Compound & Symmetry & Case & Theory & Remark & Result & measured \\
\hline
NaFeAs & P4/nmm & (100) surface plane, slab thickness = 3.9 Å & DFT (PBE) & - & net spin moment 0.8 μB per atom & - \\
In3AlGa2Zn3O12 & Cm & - & PW91 & doubtful: it includes the strain energy of another functional's geometry & excess enthalpy over a mechanical mixture of R3m InGaZnO4 and R3m InAlZnO4 -2.710 meV per atom & - \\
CaCl2 & Fm-3m & (111) surface plane, slab thickness = 11.5 Å & r2SCAN meta-GGA & - & valence band maximum below the vacuum level 7.7 eV & - \\
Ga5AsSb4 & Cm & - & r2SCAN meta-GGA & - & enthalpy of formation -0.3 eV atom⁻¹ & - \\
KHg2 & Imma & (110) surface, 8.6 Å film & r2SCAN meta-GGA & - & distance between the top and bottom atomic planes of the slab 7.955 Å & - \\
LiNiO2 & I41/amd & (001) surface plane, slab thickness = 6.3 Å & DFT (PBE) & - & average nearest-neighbor distance ⟨dNN⟩ 1.940 Å; distance between the top and bottom atomic planes of the slab 4.696 Å; shortest nearest-neighbor distance 1.889 Å & - \\
ilmenite-type ZnSnO3 & R-3 & Cu substituting for Zn, 12.5% Cu & PW91 & - & total magnetization of the cell 1 Bohr magnetons; largest atomic spin magnetic moment 0.600 Bohr magnetons & - \\
ZrVAl6 & P4/mmm & neutral Zr vacancy, 32-atom cell & DFT (PBEsol) & - & average outward breathing displacement of the defect's nearest neighbours -0.070 Å; largest displacement of a host atom 0.102 Å & - \\
Ti2Pt2SiGe & P-4m2 & - & r2SCAN meta-GGA & - & lattice constant a 4.175 Å; lattice parameter c 5.912 Å & - \\
VS2 & - & nanosheet & DFT (PBE) & - & vacuum work function 5.4 eV & - \\
Ni3In2Sb2 & C2/m & - & PET-OMat-S (machine-learned potential) & - & lowest optical-branch frequency at the BZ center (negative for an imaginary mode) 85.91 1/cm & - \\
MgCl2 & Pna21 & - & r2SCAN meta-GGA & - & enthalpy of formation -2.1 eV atom⁻¹ & MgCl2 (R-3m): formation enthalpy = -641.7 kJ/mol (298 K, reviewed thermochemical data) \\
ZnSiCS & R3m & - & PET-OMat-S (machine-learned potential) & without LO-TO splitting & maximum zone-center phonon frequency (no LO-TO splitting) 664 1/cm & - \\
Ta2NbSi6 & C222 & (001) surface plane, slab thickness = 6.6 Å & rev-vdW-DF2 & doubtful: it includes the strain energy of another functional's geometry & surface energy per unit area 2.7 J/m² & - \\
trigonal Se & P3121 & - & r²SCAN+D3(BJ) & - & lattice constant a 4.323 Å; lattice parameter c 5.024 Å; density ρ 4.839 g/cc; average nearest-neighbor distance ⟨dNN⟩ 2.383 Å; average nearest-neighbor distance around Se (CN = 2) 2.383 Å & a = 4.366, c = 4.954 Å (γ, A8, 298 K), density = 4.8 g/cm³ (hexagonal, 300 K) \\
AuS & - & (10-10) film, about 10 Å thick & revPBE & - & calculated E_gap 0.0 eV & - \\